| compound | space group | case | theory | remark | result | experiment |
|---|---|---|---|---|---|---|
| GaAs | - | - | vdW-DF-cx | - | atomic volume 22.9 Å3/atom | volume 22.59 Å³/atom (diffraction) |
| TaMoC2 | R-3m | - | GGA-PBEsol | - | total density of states (TDOS) at E_F 0.432 states/eV per atom; ⟨v_F⟩ 6.197 10⁵ m/s | - |
| wurtzite CdS | P63mc | - | MACE-MPA-0 (machine-learned potential) | - | lowest optical phonon frequency at Γ (imaginary shown as negative) 40.05 cm-1 | - |
| Chevrel phase Mo6FeSe8 | - | - | GGA-PBE | - | E_form -0.41 eV atom⁻¹ | - |
| CaO2 | I4/mmm, no. 139 | at the lattice parameters of SrO2 | r²SCAN | - | mean NN distance 1.870 Å; average of the 10 shortest interatomic distances from the Ca site 2.613 Å | - |
| hexagonal ReB2 | - | -2% [1-100] uniaxial strain | PBEsol+SOC | - | density of states within about 0.2 eV of the Fermi energy 0.224 states/eV per atom | - |
| AlGaO3 | R3c, no. 161 | -0.5% [0001] uniaxial strain | HSE06@PBE | - | theoretical E_g (direct) 5.782 eV | AlGaO3 (alloy, R-3c): band gap 6.45 eV (film, XPS energy-loss onset) |
| OsSnO | Pmn21 | +2.4% biaxial strain in the (001) plane, other dimensions held | GGA-PBEsol | doubtful: the gap is so narrow that the bands may be inverted | electron effective mass 0.68 mₑ | - |
| GaAlNAs | Pmm2, no. 25 | - | PBE+D3(BJ) | - | atomic volume 16.2 Å3/atom | - |
| Hf2ZrMoN4 | P3m1, no. 156 | P = 7.5 GPa | GGA-PBE | - | density of states within about 0.2 eV of the Fermi energy 0.381 states/eV per atom | - |
| ordered Hf0.5Ti0.5N | P4/mmm, no. 123 | +2.4% [100]/[001] shear strain | LAK | - | density of states within about 0.2 eV of the Fermi energy 0.408 states/eV per atom; ⟨v_F⟩ 7.384 10⁵ m/s; E_strain 2.787 meV atom⁻¹; σ_shear 3.520 GPa | - |
| RbCuTiN2 | P-4m2, no. 115 | +1.5% [100] uniaxial strain | r²SCAN | - | hole effective mass (harmonic mean over directions) 1.345 mₑ; E_strain 1.650 meV atom⁻¹; uniaxial stress (tension positive) 2.209 GPa | - |